Simulation summary

DFT (r2SCAN) predicts that scandium orthoaluminate (ScAlO3) (No. 185) has a bulk modulus B_0 of 204 GPa. Experiment gives ScAlO3 (Pnma) a bulk modulus of 218 GPa (isothermal equation of state from diffraction to 5.2 GPa).

DFT (r2SCAN) predicts that Ag7Eu2In8Zn2 (No. 12) has a formation enthalpy of -0.23 eV/atom.

DFT (r2SCAN) predicts that Hf2O12TlV3 (No. 167) has a crystal density of 4.95 g/cm^3, an E_hull (compound itself excluded from the hull) of -24 meV/atom and an E_coh of 6.36 eV/atom.

DFT (r2SCAN) predicts that ordered Mg0.2Zn0.8O (No. 156) has a lattice thermal conductivity along the most conductive direction at 300 K (BTE, r2SCAN) of 35.78 W m⁻¹ K⁻¹.

DFT (r2SCAN) gives Al2Na4NbO10Ta (No. 6) a formation enthalpy of -2.79 eV/atom.

DFT (r2SCAN) gives InLiPtZr (No. 216) (temperature: 300) a lattice thermal conductivity along the most conductive direction at 300 K (BTE, r2SCAN) of 8.74 W m⁻¹ K⁻¹, an average lattice thermal conductivity κ_L at 300 K without isotope scattering (Boltzmann transport equation, r2SCAN) of 8.92 W m⁻¹ K⁻¹, a four-phonon (4ph) share of scattering among the phonons responsible for heat transport at 300 K from the Peierls–Boltzmann equation in r2SCAN of 8.7 %, a phonon MFP at 50% of cumulative κ_L at 300 K from the Boltzmann transport equation with r2SCAN of 41.8 nm, a BTE-calculated LTC along the a axis at 300 K using r2SCAN of 8.74 W m⁻¹ K⁻¹ and a component of the lattice thermal conductivity tensor along b at 300 K (DFT-r2SCAN, BTE) of 8.74 W m⁻¹ K⁻¹.

r2SCAN's bands fitted to HSE06's (with spin-orbit coupling) predicts that mercury(I) tungstate (Hg2WO4) (No. 15) (temperature: 600, bands: hse06, carriers: holes, doping: 19) has an input bandgap (HSE06+SOC) of 2.76 eV.

G0W0@r2SCAN, with spin-orbit coupling where it matters, averaged at 300 K, over all directions predicts that Ca2GeO7Te (No. 74) (start: r²SCAN, carriers: holes) has an average effective mass of holes in one-shot GW of 1.74 m_0.

DFT (r2SCAN) gives LiS2Sb (No. 166) a shear modulus μ of 29 GPa and a Young modulus of 73 GPa.

a fit to the RPA's screening (on r2SCAN's bands) predicts that BeAl2SiN4 (Pc) has a range-separation parameter μ of 1.44 Å⁻¹.

DFT (r2SCAN) gives GeO6Ti2 (No. 136) an ε_∞ of 5.96, a min ω_opt(Γ) of -37 1/cm and a wavenumber of the highest vibrational mode at the Brillouin zone center with TO–LO splitting of 815 1/cm.

DFT (r2SCAN) gives calcium bichromate (CaCr2O7) (No. 4) a computed bandgap energy of 3.05 eV.